Formula & Space group & Functional & Shear modulus of elasticity [GPa] & Young's modulus E [GPa] & experiment \\
\hline
NaCaPt$_2$Ge & C2 & r2SCAN & 37 & 94 & - \\
CsCuSe$_4$ & P2$_1$2$_1$2$_1$ & r2SCAN & 9 & 23 & - \\
monoclinic LaTaO4 & P21/c & r2SCAN & 60 & 157 & - \\
Mn$_5$PdS$_8$ & F-43m & r2SCAN & 21 & 58 & - \\
Sc2BiO & P63/mmc & r2SCAN+rVV10 & 22 & 61 & - \\
Zr6CN5 & C2/m & r2SCAN & 164 & 405 & - \\
VSCl & C2/m & r2SCAN+D4 & 19 & 47 & - \\
vanadium(V) oxide (V$_2$O$_5$) & Pnma & r2SCAN+rVV10 & 36 & 88 & - \\
Zr$_7$Pd$_{16}$Ga$_8$Sb & Fm-3m & PBEsol & 8 & 24 & - \\
Cu3Ag2 & P4/m & r2SCAN & 35 & 97 & - \\
Y$_2$ZrO$_5$ & Pnma & r2SCAN & 64 & 165 & - \\
LiRhGe$_4$ & I4/mcm & r2SCAN+rVV10 & 72 & 173 & - \\
LiPt$_6$Zn$_2$ & P4$_2$/mnm & r2SCAN & 71 & 188 & - \\
columbite-type MgV2O6 & Pbcn & r2SCAN & 67 & 175 & - \\
K$_2$HfSe$_3$ & C2/m & r2SCAN+rVV10 & 24 & 59 & - \\
Sc$_3$Ga$_5$ & Pnma & r2SCAN+rVV10 & 40 & 103 & - \\
YbAu$_2$In$_4$ & P2$_1$/m & r2SCAN+rVV10 & 30 & 80 & - \\
Hf$_3$ZrO$_8$ & I-42m & r2SCAN+rVV10 & 74 & 198 & - \\
C49 TiSi2 & Cmcm & r2SCAN+rVV10 & 118 & 275 & TiSi2 (C49, Cmcm): Young's modulus 142 GPa (film, wafer curvature); TiSi2 (Fddd): shear modulus 116.9 GPa (single crystal, Hill average of Nakamura's measured elastic constants) \\
Ca$_3$La$_4$O$_9$ & Cc & r2SCAN & 48 & 126 & - \\
TiSn$_2$S$_4$ & Pbam & r2SCAN+rVV10 & 18 & 43 & - \\
ScZrSn & P6$_3$/mmc & r2SCAN & 49 & 125 & - \\
Rb$_2$Pb$_2$Ge$_2$O$_7$ & P-3m1 & r2SCAN+rVV10 & 27 & 68 & - \\
CaAg2Al3 & P6/mmm & r2SCAN & 54 & 133 & - \\
Nb$_3$Au$_2$ & I4/mmm & r2SCAN+rVV10 & 64 & 174 & - \\
NiMn$_{31}$N$_{32}$ & I4/mmm & r2SCAN & 129 & 321 & - \\
NbCoBe & Imma & PBEsol & 98 & 254 & - \\
TiCu4 & I4/m & r2SCAN & 56 & 150 & - \\
ScGeSi & Cmcm & r2SCAN+rVV10 & 70 & 168 & - \\
Ag$_{24}$FeP$_{23}$S$_{24}$ & Cm & r2SCAN & 17 & 47 & - \\
GdAuZn2 & Fm-3m & r2SCAN & 32 & 87 & - \\
Cu(OTf)2 (CuC$_2$S$_2$O$_6$F$_6$) & P-1 & r2SCAN+U+rVV10 & 12 & 31 & - \\